When WPt2Cu (P4/mmm) is calculated with rev-vdW-DF2, the bulk modulus is 240 GPa.

We ran PET-OMAD-S (machine-learned potential) on Ga$_{4}$AlAsBi$_{4}$ (R3m, no. 160) and found that its bulk modulus is 43 GPa.

We ran PET-OMat-S (machine-learned potential) on NbRu$_{2}$ (I4/mmm, no. 139) and found that its bulk modulus is 233 GPa.

When Ni$_{2}$Si$_{3}$ (P6$_{3}$/mmc, no. 194) is calculated with PET-OMAD-S (machine-learned potential), the bulk modulus is 162 GPa.

We ran PET-MAD-S 1.6+D3(BJ) (machine-learned potential) on H5NBr2 (Imm2) and found that its bulk modulus is 13 GPa.

When Ca2SiO4 (P21/m) is calculated with PBEsol, the bulk modulus is 106 GPa. Measurements on Ca2SiO4 (P21/c) find a bulk modulus of 103 GPa (powder).

We ran r2SCAN on Sr$_{2}$AuP (Fm-3m, no. 225) and found that its bulk modulus is 49 GPa.

We ran rVV10 on VTiS$_{3}$Se (P3m1, no. 156) and found that its bulk modulus is 40 GPa.